DFT results

formula, symmetry, method, result, measured
InAlPSb, P3m1, DFT-PBE, bulk modulus 52 GPa, -
W2BSi, No. 187, DFT-PBEsol, bulk modulus 269 GPa, -
YSc4N5, No. 12, DFT-r2SCAN, formation energy -2.11 eV per atom, -
MnTe, No. 63, DFT-PBE, density of states within about 0.4 eV of the Fermi level 0.609 states/eV per atom; largest spin moment on one atom 3.777 μB, "MnTe (hexagonal NiAs type, P63/mmc): ordered moment 4.8 μB (for Mn, neutron diffraction)"